Relaxed structures from a DFT study of SnO2 (P42/mnm) with Mo on 2.08% of the Sn sites (5.7×10²⁰ cm⁻³); periodic array of neutral dopants, at the undoped r2SCAN lattice

They can include metastable forms, forms that only their symmetry keeps from distorting, and reference structures, such as a clean host or a free molecule. Many lattices were held, and may come from another functional.

A doped cell at another concentration (1 Mo, 32 O and 15 Sn atoms, net moment 1.9 μB), relaxed in r2SCAN on the undoped crystal's lattice:
48
Lattice="4.7593 4.7593 6.4018 -4.7593 4.7593 -6.4018 -4.7593 -4.7593 6.4018" pbc="T T T"
O -3.841 3.842 -4.817
Sn -4.757 4.759 -3.204
Sn -2.374 2.376 -1.601
O -3.833 3.835 -1.599
Sn -4.759 0.002 -0.003
O -3.311 1.461 -0.003
O -1.458 3.313 -0.002
O -3.822 -0.914 1.595
O -5.693 0.918 1.595
O -0.914 0.915 1.574
Sn -2.376 2.378 1.595
O -3.834 3.836 1.597
O 0.916 3.825 1.595
O -0.916 5.695 1.595
O -6.213 -1.453 3.198
O -1.456 -1.453 3.202
Sn -4.758 0.001 3.198
O -3.303 1.457 3.198
O 1.455 1.458 3.201
O -1.455 3.305 3.198
Sn 0.001 4.761 3.198
O 1.456 6.215 3.198
Sn -2.386 -2.384 4.797
O -3.843 -0.933 4.8
O -5.675 0.938 4.8
O -0.924 0.926 4.8
Sn -2.383 2.385 4.802
Sn 2.386 2.388 4.797
O -3.845 3.847 4.822
O 0.935 3.845 4.8
O -0.936 5.677 4.8
Mo -4.759 -4.758 6.399
O -3.342 -3.341 6.399
O -1.466 -1.465 6.399
Sn -4.759 0.001 6.399
Sn 0 0.001 6.399
O -3.299 1.449 6.399
O 1.467 1.468 6.399
O -1.448 3.301 6.399
O 3.343 3.344 6.399
Sn -2.385 -2.385 8.001
O -0.926 0.927 7.995
Sn -2.384 2.386 7.997
Sn 2.387 2.386 8.001
O -1.455 -1.455 9.596
Sn -0.002 0.004 9.601
O 1.456 1.456 9.596
O -0.918 0.919 11.214
